Simulation summary

We ran r²SCAN+rVV10 on tetragonal ThI2Cl2 (space group No. 109) and found that its crystallographic density D_x is 5.48 g/cm^3 and its E_coh is 4.28 eV/atom.
When tetragonal KBiTi2O6 (space group No. 99) is calculated with HSE06, the theoretical bandgap energy is 3.43 eV. When K0.5Bi0.5TiO3 (alloy, P4mm) is measured, the optical gap is 3.01 eV (ceramic, direct-gap Tauc plot, UV-visible Tauc plot).
When cubic La4CoCd (space group No. 216) is calculated with r2SCAN, the V/N is 29.0 Å^3/atom.
We ran r²SCAN linear response, Monte Carlo on TlPdCl3 (space group Cmcm) (transition: Néel) and found that its AFM transition temperature T_N from linear-response J_ij is 283 K.
We ran r2SCAN on tetragonal SmZrSb (space group No. 139) and found that its V/N is 26.3 Å^3/atom.
When MgAl6P6Te (space group P63) is calculated with a fit to the RPA's screening (on r²SCAN's bands), the screening parameter is 1.19 Å⁻¹.
We ran r2SCAN on monoclinic Lu2TiO5 (space group No. 15) and found that its bulk modulus B_0 is 163 GPa.
When monoclinic La2MnGaO6 (space group No. 14) is calculated with r²SCAN+rVV10, the site magnetic moment (max.) is 3.22 Bohr magnetons, the magnetization is 0.00 T and the ferromagnetic stabilization energy relative to the lowest competing magnetic order is -1 meV per magnetic atom.
When TiF2 (space group Fm-3m) is calculated with r2SCAN, the site magnetic moment (max.) is 1.46 Bohr magnetons, the magnetization is 0.00 T and the ferromagnetic stabilization energy relative to the lowest competing magnetic order is -2.6 meV per magnetic atom.
We ran r2SCAN on CsCl-type TlI (space group Pm-3m) and found that its optical dielectric constant is 6.46. In the lab, TlI (Cmcm) shows an electronic permittivity of 7.7 (square of refractive index, labelled sodium D line).
We ran PBE on tetragonal Ni3PdS4 (space group No. 84) and found that its crystallographic density D_x is 5.52 g/cm^3, its E_coh is 4.14 eV/atom and its density of states at the Fermi level is 0.11 per eV per atom.
When monoclinic Cr2OF3 (space group No. 5) is calculated with r²SCAN+U, the formation energy is -2.62 eV/atom.
When KEuGeS4 (space group P21) is calculated with r²SCAN+rVV10 (remark: the magnetic order is undecided), the site magnetic moment (max.) is 6.35 Bohr magnetons, the magnetization is 0.39 T, the absolute value of the spin polarization at E_F is 95 % and the ferromagnetic stabilization energy relative to the lowest competing magnetic order is 1 meV per magnetic atom.
When AuOBr (space group P3m1) is calculated with r²SCAN+rVV10, the crystallographic density D_x is 8.14 g/cm^3, the formation energy with respect to competing phases is 136 meV/atom and the E_coh is 2.75 eV/atom.
We ran r2SCAN on Fe6BeB2 (space group I4/mcm) and found that its net magnetization is 1.61 μB per atom.
When hexagonal TmAgSn (space group No. 189) is calculated with r2SCAN (remark: 4f moments left out), the net magnetization is 0.00 μB per atom.
When 2H β-CuSCN is calculated with r2SCAN, the crystallographic density D_x is 2.98 g/cm^3, the formation energy with respect to competing phases is 286 meV/atom and the E_coh is 4.68 eV/atom. When CuSCN (phase not stated) is measured, the density is 2.85 g/cm³ (described as amorphous powder).
We ran PBEsol on monoclinic CuGeO3 (space group No. 9) and found that its bandwidth W of the frontier d band is 1.68 eV, its largest transfer integral within the frontier d-band manifold is 0.203 eV, its electronic dimensionality from the connectivity of the dominant hopping integrals is 2 and its on-site energy spread within the frontier d manifold is 0.00 eV.
When trigonal NaPd2Te3 (space group No. 164) is calculated with r2SCAN, the formation energy is -0.54 eV/atom.
We ran r²SCAN+U on orthorhombic FeO(OH) (space group No. 43) and found that its site magnetic moment (max.) is 3.95 Bohr magnetons, its magnetization is 0.00 T and its ferromagnetic stabilization energy relative to the lowest competing magnetic order is -175.5 meV per magnetic atom. In the lab, FeO(OH) (α (goethite), Pnma) shows an ordered moment of 4 μB (for Fe). In the lab, FeO(OH) (goethite, Pnma) shows a saturation magnetisation of 0.0025 T (weak parasitic ferromagnetism, approximate).
We ran r2SCAN on monoclinic Zn(N3)2 (space group No. 5) and found that its formation energy is 0.40 eV/atom. In the lab, Zn(N3)2 (phase not stated) shows a formation enthalpy of 0.315 eV/atom.
When tetragonal AcZn2Ge2 (space group No. 139) is calculated with r²SCAN+rVV10, the net magnetization is 0.00 μB per atom.
When cubic Br (space group No. 225) is calculated with r²SCAN+D3, the V/N is 25.3 Å^3/atom. As measured, Br (Cmce) has a volume of 32.99 Å³/atom (170 K, diffraction).
We ran r2SCAN on tetragonal Ni2B (space group No. 140) and found that its formation energy is -0.29 eV/atom. Measurements on it find a formation enthalpy of -63.8 kJ/mol (tetragonal, 298 K).
We ran r2SCAN on hexagonal Ti2Fe3Si (space group No. 194) and found that its bulk modulus B_0 is 162 GPa.
When trigonal AgZrSe2 (space group No. 164) is calculated with r²SCAN+rVV10, the first-step mass loss due to Se release is 11.1 %.
When LaCo2 (space group P6/mmm) is calculated with PBE, the net magnetization is 0.00 μB per atom.
When tetragonal Ac2ZnHfO6 (space group No. 87) is calculated with r2SCAN, the V/N is 13.7 Å^3/atom.
When orthorhombic KMnHO (space group No. 64) is calculated with r²SCAN+rVV10, the net magnetization is 0.00 μB per atom.
When orthorhombic LiMnCrO4 (space group No. 74) (element: Mn) is calculated with PBEsol+U+V (U and V by linear response), the maximum local magnetic moment (PBEsol+U+V) is 2.84 Bohr magnetons.
When tetragonal CsAuTe2 (space group No. 127) is calculated with r²SCAN+rVV10, the net magnetization is 0.00 μB per atom.
When triclinic N2S3Cl2 (space group No. 1) is calculated with HSE06, the theoretical bandgap energy is 2.23 eV.